Formula, Symmetry, System, lab value, Method, Computed electronic band gap [eV]
alpha-GeTe, R3m, -, "optical gap 0.8 eV (crystalline, approximate absorption edge, probably Burstein-shifted above the true gap)", HSEsol, 0.54
Ca2SnPBr3, P4/mmm, +1.5% [100] uniaxial strain, -, LDA, 0.00
ordered KTa0.5Nb0.5O3, P4mm, -, KTa0.5Nb0.5O3 (alloy): band gap 3.6 eV, GW (G₀W₀@PBE), 2.97
niobia, Cmmm, -, Nb2O5 (phase not stated): band gap 3.48 eV, PBE, 1.56
Hg3ZnCdSeTe4, Cm, "+2.4% biaxial strain in the (010) plane, other dimensions held", -, PBE, 0.00
BAlP2, P-4m2, -, -, r2SCAN+rVV10, 0.84
ordered In0.5Ga0.5P, R3m, at the lattice parameters of InGaAs2, "unstrained In0.5Ga0.5P (CuPt-ordered, R3m): band gap 1.85 eV (298 K, ordered alloy, smallest gap observed)", r²SCAN, 0.51
3R-ScCuO2, -, pressurized to 1.5 GPa, "ScCuO2 (3-layer polytype, R-3m) at ambient pressure: optical gap 3.88 eV (powder, UV-vis absorption spectra)", r²SCAN, 2.51